## rosiaite-type calcium metaantimonate
DFT (PBEsol) results
remark: without LO-TO splitting
highest phonon wavenumber at q = 0 (without LO–TO splitting): 648 cm^-1

## TiWVC [P63mc]
PET-OMat-S (machine-learned potential) results
remark: without LO-TO splitting
highest phonon wavenumber at q = 0 (without LO–TO splitting): 664 cm^-1

## AlBP2 [R3m], -0.8% uniaxial strain along [0001]
DFT (PBEsol) results
VRH shear modulus G: 71.89 GPa
Hill-averaged Young's modulus: 177.3 GPa
stiffness matrix element C11: 198.1 GPa
stiffness matrix element C12: 49.43 GPa
stiffness matrix element C13: 56.91 GPa

## Ti2CuAg [P4/mmm]
EAM (force field) results
average volume per atom: 16 Å³ per atom

## β-cristobalite silicon(IV) oxide [I-42d]
BKS (force field) results
remark: doubtful
total energy with respect to the rutile-type structure: 134.7 meV atom⁻¹

## tetragonal ordered Al0.5Ga0.5P [P-4m2]
DFT (PBEsol) results
remark: doubtful
effective mass of electrons: 0.41 mₑ

## CuAg3I4 [P-43m]
DFT (PBE) results
average volume per atom: 34 Å³ per atom

## zinc blende boron monophosphide
DFT (PBEsol) results
lattice constant a: 4.521 Å
density: 3.003 g/cc
mean nearest-neighbor separation: 1.958 Å
min. P–1NN distance: 1.958 Å
maximum first-shell bond length around phosphorus: 1.958 Å
experiment: a = 4.538 Å (zinc blende, single crystal, 100 K, single-crystal XRD), density 2.9 g/cm³ (sphalerite, low-temperature form)

## rhombohedral YTlS2 [R-3m]
HSE06@PBE results
calculated energy gap: 2.1 eV

## rhombohedral CuGaS2 (copper thiogallate) [R-3m]
MACE-MPA-0 (machine-learned potential) results
ΔEf: -0.4 eV atom⁻¹

## cubic ordered AgBr0.25Cl0.75 [Pm-3m]
DFT (PBEsol) results
VRH shear modulus G: 8.64 GPa
Hill-averaged Young's modulus: 24.65 GPa
highest Γ-point phonon frequency of the simulation cell: 173.2 cm^-1
ΔH_mix relative to AgCl (Fm-3m) and AgBr (Fm-3m): 4.569 meV atom⁻¹
Poisson's ratio (Voigt–Reuss–Hill average): 0.426
polycrystalline longitudinal sound velocity: 3.311 km/s

## rhombohedral NbZrSi2 [R-3m]
DFT (PBEsol) results
K0: 140 GPa

## cubic PtTi3 [Pm-3n]
r2SCAN meta-GGA results
ΔEf: -0.7 eV atom⁻¹

## hexagonal close-packed yttrium, pressure: 4 GPa
MEAM (force field) results
average volume per atom: 31 Å³ per atom
experiment: Y (P63/mmc) at ambient pressure: volume 33.18 Å³/atom (diffraction)

## trigonal TiAl (titanium monoaluminide) [P-3m1]
EAM (force field) results
remark: doubtful: it relaxed to a cell whose proportions differ from the given one's by over 8%; without LO-TO splitting
highest phonon wavenumber at q = 0 (without LO–TO splitting): 274 cm^-1

## rock-salt SnTe [Fm-3m]
DFT (PBEsol) results
average volume per atom: 31 Å³ per atom
experiment: volume 31.11 Å³/atom (diffraction)

## hexagonal Sn2Cu3Pd3 [P-6m2], at the lattice parameters of Ni3Cu3Sn2
AM05 results
N(E) within ~0.2 eV of EF: 0.372 states/eV per atom

## rock salt lithium fluoride, under uniaxial strain of +0.5% in the [001] direction
DFT (PBEsol) results
lowest ω_opt(Γ) (< 0 if imaginary): 287.8 cm^-1

## CuAu-ordered GaP0.5As0.5 [P-4m2], +0.75% (001) biaxial strain
DFT (PBEsol) results
stiffness matrix element C33: 116.0 GPa
stiffness matrix element C44: 60.29 GPa
total energy per atom referenced to zero strain: 0.731 meV atom⁻¹
average in-plane stress (σxx + σyy)/2 (tensile > 0): 0.926 GPa
Poisson's ratio (Voigt–Reuss–Hill average): 0.238
polycrystalline longitudinal sound velocity: 5.395 km/s

## cubic Na4HI3 [Pm-3m]
MS2 results
ΔEf: -1.0 eV atom⁻¹

## Heusler InPd2Lu
DFT (PBEsol) results
ΔEf: -0.8 eV atom⁻¹

## NaCl-type calcium monosulfide, +1.5% (001) biaxial strain
DFT-LDA results
average volume per atom: 22 Å³ per atom
experiment: unstrained CaS (Fm-3m): volume 23.03 Å³/atom (diffraction)

## Zn4Te3Se [P-43m]
DFT (PBEsol) results
remark: doubtful
mean high-frequency relative permittivity: 8.845
static refractive index n(0) averaged over directions: 2.974

## cubic ordered Ba0.25Sr0.75F2 [Pm-3m]
DFT (PBEsol) results
average volume per atom: 17 Å³ per atom